Calculated properties

According to DFT-PBE, a (1 0 0)-oriented surface of NiPdGeSi in Pmn2_1 (5.1 Å film) (remark: doubtful: it includes the strain energy of another functional's geometry) has a surface energy of 1.34 J m-2.

At the rev-vdW-DF2 level, a 2D slab of ordered GeS0.5Se0.5 in P2_1/m (3 layers) shows an E_vac − E_VBM of 4.90 eV. Measurements on GeS0.5Se0.5 (alloy, Pnma) find an ionisation energy of 5.6 eV (XPS).

At the PBE+D3(BJ) level, a Br dopant on a Se site (BrSe) in Ta2Se in P4/nmm (1 in 8) shows a DOS near EF (about ±0.4 eV) of 0.589 states/eV per atom.

According to PET-OMat-S (machine-learned potential), ordered Li9Si1.5Ge2.5 in P3m1 has an E_form of -0.31 eV per atom.

At the DFT (LDA) level, a (0 0 1)-oriented surface of ordered Ge0.5Si0.5O2 in P2_1/c (9.3 Å film) shows an E_vac − E_VBM of 7.46 eV.

According to PBE+D3(BJ), Ca4SrBaF12 in C2/m has an alloy formation enthalpy from the Immm parent compounds BaCa2F6 and SrCa2F6 of 1.956 meV atom⁻¹.

According to PET-OMAD-S (machine-learned potential), W in Im-3m has an average volume per atom of 15.7 Å³/atom. Measurements on W (Im-3m) find a volume of 15.85 Å³/atom (298 K, diffraction).

At the MACE-MPA-0 (machine-learned potential) level, PdPtGeSi in Pmn2_1 shows an average volume per atom of 15.8 Å³/atom.

According to PET-MAD-S 1.6 (machine-learned potential), a (0 0 1)-oriented surface of Hf3S4 in C2/m (5.6 Å film) has a surface energy of 0.57 J m-2.

At the PBE+D3(BJ) level, a 2D slab of 1T-SnSe2 in P-3m1 (5 layers) shows an EA of 5.30 eV. In experiments on SnSe2 (P-3m1), the electron affinity is 5.18 eV (n-type).

According to DFT-PBE, a (1 1 0)-oriented surface of Cu2Co in Fm-3m (3.9 Å film) has a total magnetic moment per atom of 0.60 Bohr magnetons per atom.

At the DFT-PBEsol level, a (11-20)-oriented surface of GaInNSb in P3m1 (7.7 Å film) shows a surface energy of 0.21 J m-2.